- monoclinic Ag₃CuZn [Cm, #8]: PET-MAD-S 1.6 (machine-learned potential) (remark: without LO-TO splitting) highest-frequency Γ mode without LO–TO splitting 176 cm-1
- trigonal ordered Hf₀.₅Zr₀.₅S₁.₇₅Se₀.₂₅ [P3m1, #156], uniaxial [0001] strain of +1%: rev-vdW-DF2 mh* (harmonic average over directions) 0.297 m0, energy difference ΔE with respect to the unstrained lattice 0.175 meV/atom, axial stress under uniaxial loading (tensile positive) 0.361 GPa
- orthorhombic Al₂YLaO₆ [Imm2, #44], uniaxial [100] strain of +1.6%: HSE06@PBE theoretical band-gap energy 5.89 eV
- monoclinic SnZrSe₂Te₂ [P2/m, #10], with the lattice vectors of TiSnSe₂Te₂: r²SCAN+D3(BJ) incompressibility 44 GPa
- triclinic MoW₂Se₃STe₂ [P1, #1], 42% unlike-species pairs, Cm ordering: PET-OMat-S+D3(BJ) (machine-learned potential) volume per atom 20.9 Å^3/atom
- FeSi [Pm-3m], +0.5% biaxial strain in the (111) plane: vdW-DF3-opt2 energy difference ΔE with respect to the unstrained lattice 0.589 meV/atom, mean in-plane normal stress in the tension-positive convention 1.859 GPa
- orthorhombic InZr₆Hf [Amm2, #38]: DFT (r2SCAN) theoretical band-gap energy 0.00 eV
- orthorhombic ordered Hf₀.₅Zr₀.₅OSe [Pmm2, #25], external pressure of 8 GPa: GW (G0W0@PBE) theoretical band-gap energy 1.52 eV
- Zr2Pt2Se7Te [P3m1]: HSE06+D3(BJ) (remark: doubtful: it includes the strain energy of another functional's geometry) ΔEf -0.98 eV per atom
- orthorhombic Rh₂Cu₂WNb [Imm2, #44]: DFT (r2SCAN) ΔEf 0.05 eV per atom
- WCo4Ga3 [P4/mmm]: DFT (PBEsol) ΔEf -0.25 eV per atom
- CsMnCl3 [Pm-3m]: hybrid DFT (HSE06) volume per atom 27.0 Å^3/atom [observed: CsMnCl3 (R3m): volume 28.11 Å³/atom (diffraction)]
- trigonal Al₂ZnGeO₆ [P3̄m1, #164]: rev-vdW-DF2 ΔEf -2.31 eV per atom
- rhombohedral Ag₃Au₂ [R3̄m, #166]: DFT (PBEsol) volume per atom 16.7 Å^3/atom
- orthorhombic BiAsS [Pnma, #62]: DFT (r2SCAN) D(E) averaged from about 0.4 eV below to about 0.4 eV above EF 0.069 states/eV per atom
- monoclinic Zn₂CaCs₂S₄ [C2/m, #12], with the lattice vectors of Cs₂CaCd₂S₄: hybrid DFT (HSE06) theoretical band-gap energy 3.37 eV
- tetragonal H₄Pb₂CuO₄Br₂ [P4mm, #99], with the lattice vectors of H₄Pb₂CuO₄Cl₂: hybrid DFT (HSE06) magnetic moment 0.08 μ_B/atom
- C8H8O2Te2 [P-1], -1% biaxial strain in the (001) plane: HSE06+D3 a-axis lattice constant 4.047 angstrom, lattice parameter b 5.868 angstrom, c lattice constant 10.52 angstrom, D_calc 2.667 g cm⁻³, average nearest-neighbor distance ⟨dNN⟩ 1.240 angstrom, shortest Te nearest-neighbour distance 2.065 angstrom
- trigonal In₂Ti₆N [P3̄m1, #164]: r²SCAN+SOC ΔEf -0.66 eV per atom
- orthorhombic W₂B₃ [Cmcm, #63]: optB86b-vdW ΔEf -0.21 eV per atom
- triclinic C₂₄H₂₂N₂O₄ [P1̄, #2]: PBEsol+D3 electron band mass 1.74 m0
- tetragonal ZrAl₂BaO₆ [P4/mmm, #123]: rigid-ion Morse (force field) volume per atom 10.6 Å^3/atom
- tetragonal TiGeO₄ [I4̄, #82], +1.5% (001) biaxial strain: MACE-MPA-0+D3(BJ) (machine-learned potential) energy difference ΔE with respect to the unstrained lattice 0.640 meV/atom, mean in-plane normal stress in the tension-positive convention 0.351 GPa
- tetragonal U₂PN₂ [I4/mmm, #139]: DFT (r2SCAN) D(E) averaged from about 0.2 eV below to about 0.2 eV above EF 0.785 states/eV per atom, spin polarisation near the Fermi level 100 %, largest on-site spin moment 1.604 Bohr magnetons [observed: U2PN2 (P-3m1): ordered moment 1.7 μB (for U, 4 K, neutron diffraction)]
- orthorhombic Cu₈CoTi₇ [Pmm2, #25], uniaxial [001] strain of +1.5%: EAM (force field) energy difference ΔE with respect to the unstrained lattice 0.294 meV/atom, axial stress under uniaxial loading (tensile positive) 0.435 GPa
- Ti2NbGe2 [P4/mbm]: DFT (PBEsol) elastic stiffness c33 224.2 GPa, elastic stiffness c44 110.1 GPa, Hill-averaged Poisson ratio 0.249, polycrystalline P-wave velocity 6.399 km s⁻¹, transverse sound velocity vt of the polycrystalline aggregate 3.700 km s⁻¹, Debye temperature from elastic constants 487.5 K
- Li2InICl2 [I-42m]: PET-MAD-S 1.6 (machine-learned potential) ΔEf -1.52 eV per atom
- orthorhombic dicobalt carbide [Pnnm, #58], uniaxial [100] strain of -1.5%: DFT (PBEsol) energy difference ΔE with respect to the unstrained lattice 1.359 meV/atom, axial stress under uniaxial loading (tensile positive) -3.267 GPa
- U2PtC2 [I4/mmm]: MACE-MPA-0 (machine-learned potential) incompressibility 162 GPa
- monoclinic TiAsO₄F [C2/m, #12]: hybrid DFT (HSE06) ⟨d⟩ from the Ti site to its 8 NNs 2.269 angstrom
- fcc nickel: DFT (r2SCAN) elastic stiffness c12 169.9 GPa, elastic stiffness c44 144.3 GPa, largest on-site spin moment 0.753 Bohr magnetons, Hill-averaged Poisson ratio 0.288, polycrystalline P-wave velocity 6.194 km s⁻¹, transverse sound velocity vt of the polycrystalline aggregate 3.378 km s⁻¹ [observed: C12 150 GPa (fcc, single crystal, 300 K), C44 118.5 GPa (single crystal, magnetically saturated), ordered moment 0.6 μB (for Ni, reduced to saturation at 0 K), Poisson's ratio 0.31 (polycrystal, 295 K), longitudinal speed of sound 5.6 km/s (isotropic), transverse speed of sound 3 km/s (polycrystal, 295 K)]
- monoclinic C₂₈H₃₂CdO₉ [C2, #5], external pressure of 3 GPa: mBEEF electron band mass 2.75 m0